First-principles data

With HISS, we obtain for AlB2-type MnB₂ a volume of 8.5 Å³/atom. As measured, it has a volume of 7.92 Å³/atom (diffraction).
Calculations on Mn2GeSe4 (space group I-42m) with DFT (PBEsol) yield a formation energy of -0.28 eV/atom.
With revTPSS, we obtain for monoclinic Sb₃GaS₄Te₂ (space group No. 8) a density of states within about 0.2 eV of the Fermi level of 0.283 states/eV per atom.
With SevenNet-0 (machine-learned potential), we obtain for TiAuAl2 (space group P4/mmm) a formation energy of -0.51 eV/atom.